formula & symmetry & system & method & remark & result & experimental value \\
\hline
antifluorite potassium selenide & - & geometry from r2SCAN plus rVV10 nonlocal correlation & CAM-B3LYP & - & theoretical direct band gap 5.76 eV & - \\
VAu$_{2}$ & Cmcm, #63 & - & r²SCAN+D3 & - & spin moment at the V site 2.17 μ_B & - \\
Cs2CO3 & P21/c & - & optB86b-vdW & - & formation energy -1.9 eV/atom & formation enthalpy = -1139.7 kJ/mol, or -1.9687 eV/atom (298 K) \\
cubic silicon pyrophosphate & Pa-3, #205 & - & r²SCANh & - & theoretical band-gap energy 7.8 eV & - \\
wolframite-type magnesium tungsten oxide & P2/c, #13 & - & PBE+U & - & static dielectric constant ε$_{0}$ 15 & static permittivity = 18 (298 K, component eps11, 5-500 kHz) \\
MnWO4 & P2/c & - & r2SCAN meta-GGA & in its own antiferromagnetic order & net magnetic moment μ 0.0 Bohr magnetons per atom & - \\
tetragonal BaO2 & I4/mmm & on the r2SCAN+rVV10 structure & r2SCAN meta-GGA & - & electronic contribution to the dielectric constant 3.38 & - \\
alpha-beryllium hydride & Ibam, #72 & - & PBE+D3 & - & cell volume per atom 7 Å^3/atom & volume = 8.09 Å³/atom (diffraction) \\
columbite cobalt niobate & - & - & revPBE+D3 & D3 may have made this false & formation energy -2.1 eV/atom & - \\
Rb$_{2}$In$_{2}$(Te$_{4}$O$_{10}$)(TeO$_{3}$)$_{2}$ & P-1, #2 & - & LAK & - & unit-cell edge length a 5.842 Å; cell length b 7.667 Å; c 11.320 Å; unit cell angle ∠(b, c) 79.95 degrees; ∠(a, c) 89.36 degrees; lattice angle γ 70.74 degrees & - \\
β-magnesium molybdate & C2/m, #12 & - & PBE+U & - & unit-cell edge length a 10.414 Å; cell length b 9.421 Å; c 7.102 Å; ∠(a, c) 106.58 degrees & - \\
NaCl-type gadolinium mononitride & - & - & r²SCANh & - & unit-cell edge length a 4.976 Å & a = 4.999 Å (diffraction) \\
silver(I) molybdate & Fd-3m, #227 & - & vdW-DF3-opt2 & - & theoretical band-gap energy 1.9 eV & optical gap = 3.38 eV (the highest of five samples, the lowest being 3.30 eV, at an unstated temperature, by diffuse reflectance, on a powder) \\
rock-salt sodium bromide & - & - & BEEF-vdW & - & theoretical band-gap energy 4.2 eV & band gap = 7.5 eV (rock-salt, approximate) \\
Ce$_{3}$Ga$_{3}$Ge$_{2}$O$_{10}$S$_{3}$ & P-62c, #190 & - & r²SCANh & - & net magnetic moment μ 0.1 Bohr magnetons per atom & - \\
half-Heusler HfCoSb & - & - & HSEsol & - & theoretical direct band gap 2.60 eV & - \\